NaYAsBr in P4/mmm, -2% biaxial strain in the (001) plane | CHGNet 0.3.0 (machine-learned potential) | volume: 24.8 Å³ per atom
MnZnTe3O8 in C2 | PBE+U | volume: 16.0 Å³ per atom
ordered Y3Sc0.5Ga0.5N4 in C2/m | DFT (PBEsol) | volume: 13.3 Å³ per atom
CSi7 in R3, +1.6% (0001) biaxial strain | GFN1-xTB (tight binding) | volume: 17.7 Å³ per atom
La-Au-Sn compound LaAuSn in P63mc | DFT (PBEsol) | volume: 25.2 Å³ per atom
tantalum vanadium oxide Ta3VO10 in Pm | PET-OMat-S+D3(BJ) (machine-learned potential) | volume: 13.6 Å³ per atom
wurtzite MgO in P63mc | r2SCAN meta-GGA | volume: 11.7 Å³ per atom; vs observed: MgO (Fm-3m): volume = 9.34 Å³/atom (300 K, diffraction)
ordered Ta0.5Nb0.5O2 in Pmmm, +0.5% [010] uniaxial strain | PET-OMat-S (machine-learned potential) | volume: 12.2 Å³ per atom
ordered Zr0.2Ti0.8N in R-3m, +2% [0001] uniaxial strain | PET-OMat-S (machine-learned potential) | volume: 10.2 Å³ per atom
In2CO in Imma | DFT (PBE) | volume: 13.9 Å³ per atom
ordered Zr0.25Ti0.75Si0.5Ge0.5 in Pm, P = 12 GPa | r2SCAN meta-GGA | volume: 15.0 Å³ per atom
rhombohedral bismuth(III) selenide in R-3m | PBE+D3(BJ) | volume: 28.2 Å³ per atom; vs observed: volume = 28.38 Å³/atom (diffraction)
CdBe4SSe4 in Imm2 | DFT (PBE) | volume: 18.8 Å³ per atom
ordered Sc0.75Al0.25N in R-3m | AM05 | volume: 10.5 Å³ per atom
ordered Mg0.6Zn0.4O in I4/mmm, P = 20 GPa | revTPSS | volume: 8.7 Å³ per atom
Pd5IrGeSi2 in Amm2, +1.5% biaxial strain in the (010) plane | DFT (PBE) | volume: 15.1 Å³ per atom